Computed values

formula	symmetry	system	method	remark	result	experimental value
Al1 O3 V1	R-3, No. 148	biaxially strained by -1.5% in the (0001) plane	PBEsol	doubtful: the average over energy may be far from the value at the Fermi level itself, and can even change the other way	density of states within about 0.2 eV of the Fermi level 0.500 states/eV per atom	-
SnGe2SiO8	Pm	-3% uniaxial strain along [010]	rSCAN	-	hole mass (harmonic mean over directions) 1.396 m_e	-
Ba3 O7 Os1 Zr1	I4mm, No. 107	same cell size and shape as Sr3ZrOsO7	optB88-vdW	-	density of states within about 0.4 eV of the Fermi level 0.271 states/eV per atom; largest spin moment on one atom 0.002 μB	-
Ge1 Nb1 O16 Zr6	C2, No. 5	-	PBEsol	doubtful	density of states within about 0.4 eV of the Fermi level 0.201 states/eV per atom	-
CuInS2	P3m1	-	r²SCAN	-	volume 21.3 Å³/atom	CuInS2 (I-42d): volume 21.04 Å³/atom (diffraction)
TiNbCo4	Pmma	-	LDA	-	density of states within about 0.4 eV of the Fermi level 1.445 states/eV per atom; largest spin moment on one atom 0.000 μB	-
Ti1 W1	Cmmm, No. 65	-	r²SCAN	-	volume 16.0 Å³/atom	-
Al2B2N3P	P-6m2	-	PBE+D3(BJ)	-	calculated band gap 0.84 eV	-
MnIn2TiO6	P-6m2	-2% uniaxial strain along [11-20]	MACE-MPA-0 (machine-learned potential)	-	energy relative to the unstrained cell 1.754 meV/atom; uniaxial stress, positive in tension -2.249 GPa	-
Co2 Mo1 Ta4 W1	P4/mmm, No. 123	biaxially strained by +1.5% in the (110) plane	EAM (force field)	-	energy relative to the unstrained cell 2.670 meV/atom; mean in-plane stress, positive in tension 1.835 GPa	-
Cu1 Hf2 Ni1	Amm2, No. 38	biaxially strained by -1% in the (001) plane	PBEsol	doubtful	strain normal to the (001) plane 0.975 %	-
Al2 N1 P1	P3m1, No. 156	same cell size and shape as Ga2NP	PBE	-	mean distance to the nearest neighbour 2.068 Å; mean distance from the Al site to its first shell of neighbours 2.140 Å	-
CdAlS2Cl	P2/m	on the lattice of CdScS2Cl	LDA	-	mean distance to the nearest neighbour 2.444 Å; mean distance from the Al site to its 4 nearest neighbours 2.352 Å	-
Nb1 Pt1 S4	C2/m, No. 12	under 1 GPa	PBE+D3(BJ)	-	volume 18.4 Å³/atom	-
Cs2 F6 Th1	P-62m, No. 189	-	r²SCAN	-	lowest optical phonon at the zone centre (negative if imaginary) 41.56 cm⁻¹; mean electronic relative permittivity 2.413; long-wavelength refractive index (mean over directions) 1.554; birefringence (extraordinary less ordinary index) 0.024	Cs2 F6 Th1 (phase not stated): refractive index 1.5 (at 589 nm, least principal value)
CsCl-type nickel monoaluminide	-	biaxially strained by +1.6% in the (111) plane	PET-OMat-S (machine-learned potential)	-	energy relative to the unstrained cell 6.561 meV/atom; mean in-plane stress, positive in tension 5.331 GPa	-
Al4 C5 Hf1 Zr1	R3m, No. 160	biaxially strained by +1.6% in the (0001) plane	PBE	-	density of states within about 0.4 eV of the Fermi level 0.155 states/eV per atom; energy relative to the unstrained cell 8.583 meV/atom; mean in-plane stress, positive in tension 6.932 GPa	-
layered perovskite Sr2MoO4	I4/mmm	-2.4% uniaxial strain along [100]	PBEsol	-	volume 13.6 Å³/atom	-
PbSi3C2Ge2	P3m1	-	PET-MAD-S 1.6 (machine-learned potential)	-	elastic constant C44 34.69 GPa; Poisson's ratio (Hill average) 0.280; longitudinal speed of sound in a polycrystal 5.251 km/s; transverse speed of sound in a polycrystal 2.905 km/s; elastic Debye temperature 369.8 K	-
H6 O4 Pb1 Zr3	Fm-3m, No. 225	under 12 GPa	HSE06@PBE	-	calculated smallest direct gap 2.788 eV	-
WS2	P63/mmc	+4.5% uniaxial strain along [1-100], other dimensions held	HSE06	-	calculated band gap 1.24 eV	WS2 (layered van der Waals crystal, P63/mmc): band gap 1.4 eV (300 K, ionic liquid-gated ambipolar transistor transfer curves)
Al1 Cd1 In1 O4	R3m, No. 160	-	r²SCAN	-	calculated smallest direct gap 1.496 eV	-
Ge2 N4 Si1	P2_1/m, No. 11	biaxially strained by +2% in the (001) plane	MACE-MPA-0 (machine-learned potential)	-	volume 12.2 Å³/atom	-
monoclinic aluminum niobate	C2/m, No. 12	ε = +2.4% along [100], all other strain components zero	PBEsol	-	energy relative to the unstrained cell 5.477 meV/atom; uniaxial stress, positive in tension 6.543 GPa	-